Formula	Symmetry	System	Functional	Remark	Result	experimental value
WReTe4	R3m	-	r²SCAN	doubtful: it includes the strain energy of another functional's geometry	formation energy 0.1 eV per atom	-
half-Heusler HfRhBi	-	-	N12	-	volume 21 Å³ per atom	-
Ir2PdZn3	Cmmm	-	MS0	-	density of states within about 0.2 eV of the Fermi level 0.460 states/eV per atom	-
strontium orthogermanate	P21/m	-	r²SCAN	-	lattice constant a 5.731 Å; lattice constant b 5.858 Å; lattice constant c 6.950 Å; density 4.703 g/cm³; mean distance to the nearest neighbour 1.964 Å; β of the conventional cell 109.3 °	-
SrAlSn	P-6m2	-	r²SCAN	without LO-TO splitting	highest zone-center phonon frequency 324 cm⁻¹	-
ZnSbP	P3m1	on the lattice of HgSbP	rVV10	-	density of states within about 0.2 eV of the Fermi level 0.220 states/eV per atom; mean Fermi velocity 4.864 10⁵ m/s	-
NiPt3Al8	Pm-3m	-	BEEF-vdW	-	bulk modulus 121 GPa	-
ordered Cs0.5K0.5CdAs0.5P0.5	C2/m	-	PET-MAD-S 1.6 (machine-learned potential)	-	transverse speed of sound in a polycrystal 2.142 km/s; elastic Debye temperature 224.1 K	-
NbRuIrCo	Pmmm	biaxially strained by +1.6% in the (001) plane	HSE03+SOC	-	volume 14 Å³ per atom	-
Cs2GeS3	C2/m	-	r2SCAN+D3(BJ)-ATM	-	mean electronic relative permittivity 3.408; long-wavelength refractive index (mean over directions) 1.846	-
CuInSTe	I212121	-	N12	-	volume 25 Å³ per atom	-
InGa2	Fd-3m	-	GGA-PBEsol	without LO-TO splitting	highest zone-center phonon frequency 213 cm⁻¹	-
SnN	P-62m	-	r²SCAN	-	density 7.703 g/cm³; mean distance to the nearest neighbour 2.300 Å; lattice constant a 5.713 Å; lattice constant c 3.037 Å; mean distance from the Sn site to its first shell of neighbours 2.308 Å	-
Hg4STe3	Cm	on the lattice of Cd4STe3	sX-LDA	-	theoretical band gap 0.0 eV	-
TaWV2C4	P3m1	-	AM05	doubtful: it includes the strain energy of another functional's geometry	formation energy -0.1 eV per atom	-
SrGa4S7	C2/c	-	HSE	-	theoretical band gap 2.9 eV	-
Rh3Pt	I4/mmm	-	r²SCAN	-	theoretical band gap 0.0 eV	-
Mg3CdSe4	Cm	-	optB88-vdW	-	theoretical band gap 2.1 eV	-
NaLi2BiBr6	R-3	+1.5% biaxial strain in the (0001) plane	PET-MAD-S 1.6+D3(BJ) (machine-learned potential)	-	energy relative to the unstrained cell 1.599 meV/atom; mean in-plane stress, positive in tension 0.596 GPa	-
ordered Cu2SnSTe1.5Se0.5	P1	-	HSE	-	formation energy -0.3 eV per atom	-
Ti3Au	P4/mmm	biaxially strained by +2% in the (001) plane	BEEF-vdW	-	volume 17 Å³ per atom	unstrained Ti3Au (Pm-3m): volume = 17.83 Å³/atom (diffraction)
MgTiRhIn	F-43m	-	GGA-PBEsol	doubtful	static dielectric constant 43	-
cubic zinc(II) selenide	-	+3% uniaxial deformation along [001], cell otherwise fixed	r2SCAN+D3(BJ)-ATM	-	static dielectric constant 10	unstrained ZnSe (F-43m): static permittivity = 9.1 (clamped)
ordered In0.25Al0.75P0.5As0.5	P-4m2	+2% uniaxial deformation along [110], cell otherwise fixed	GGA-PBEsol	-	energy relative to the unstrained cell 3.077 meV/atom; uniaxial stress, positive in tension 2.180 GPa	-
LiLa2AuO2Te2	P-4m2	-	r²SCAN	-	formation energy -2.3 eV per atom	-
Gd2O2Se	P-3m1	-	r²SCAN	-	highest zone-centre vibration of the computed cell 492.7 cm⁻¹; largest spin moment on one atom 6.924 μB	-
HfSnO4	P-421m	-	r2SCAN0	-	theoretical band gap 5.6 eV	-
Pb3ZnSe2Te2	R3m	-	r²SCAN	-	hole mass (harmonic mean over directions) 0.696 m_e	-
Ti4In3	P6/mmm	-	HSE12s+SOC	-	lowest optical phonon at the zone centre (negative if imaginary) 62.04 cm⁻¹	-
BaInGeH	P3m1	-	r²SCAN	-	mean electron effective mass 0.05 electron masses	-
Y3AlN	Pm-3m	biaxially strained by +1.6% in the (111) plane	HSE	-	volume 22 Å³ per atom	-
SiGe5	Imm2	-	r²SCAN	-	volume 22 Å³ per atom	-